We ran PBEsol on PmAg5Zn in P42/mmc and found that its mean atomic volume is 18.5 Å3/atom.
We ran r2SCAN on γ-TiAl in P4/mmm, No. 123 and found that its mean atomic volume is 16.1 Å3/atom.
We ran r²SCAN+U on MnICl in C2/m, No. 12 and found that its mean atomic volume is 30.2 Å3/atom.
We ran r²SCAN+rVV10 on Mg8O7(OH)2 in P-1, No. 2 and found that its mean atomic volume is 8.9 Å3/atom.
We ran r²SCAN+U on Cs2ScCrF6 in Fm-3m, No. 225 and found that its mean atomic volume is 17.6 Å3/atom.
When Zr6FeSb2 in P-62m, No. 189 (spin-unpolarized) is calculated with r2SCAN, the mean atomic volume is 21.3 Å3/atom.
We ran PBE on cubic ReO3 in Pm-3m and found that its mean atomic volume is 13.4 Å3/atom. Experimentally, ReO3 (Pm-3m) has a volume of 13.02 Å³/atom (diffraction).
When Na2CdCl4 in Imma, No. 74 is calculated with r2SCAN, the mean atomic volume is 26.1 Å3/atom.